Calculated properties

Within DFT-PBE, Cd2Ba3As4 in C2/m, #12 ((100) in-plane biaxial strain of +0.5%) is found to have a volume of 30.8 Å3/atom. In experiments on unstrained Cd2Ba3As4 (C2/m), the volume is 29.56 Å³/atom (296 K, diffraction). Within HSE06@PBE, ordered Hf0.5Zr0.5Cl4 in P2, #3 ((001) in-plane biaxial strain of +1.5%) is found to have a computed smallest valence-to-conduction band gap at the same k-point of 5.266 eV. Within DFT-PBE, WSiC2 in P63mc, #186 is found to have a formation energy from the elements of 0.31 eV per atom. ordered Mg0.25Cd0.5Zn0.25O in P3m1, #156 was studied in DFT-PBEsol, where its formation energy from the elements equals -1.51 eV per atom. ordered In0.8Al0.2P0.6As0.4 in R3m, #160 was studied in DFT-PBE, where its volume equals 26.7 Å3/atom. Ru3WO8 in P2/m, #10 was studied in WC (remark: doubtful: the average over energy may be far from the value at the Fermi level itself, and can even change the other way), where its density of electronic states g(E) within roughly 0.4 eV on either side of the Fermi level equals 0.632 states/eV per atom. pyrochlore In2Si2O7 (at a pressure of 6 GPa) was studied in DFT-r2SCAN, where its computed smallest valence-to-conduction band gap at the same k-point equals 3.347 eV. Within MACE-MPA-0 (machine-learned potential), PbSc2SrO6 in P4/mmm, #123 is found to have a C44 of 29.24 GPa.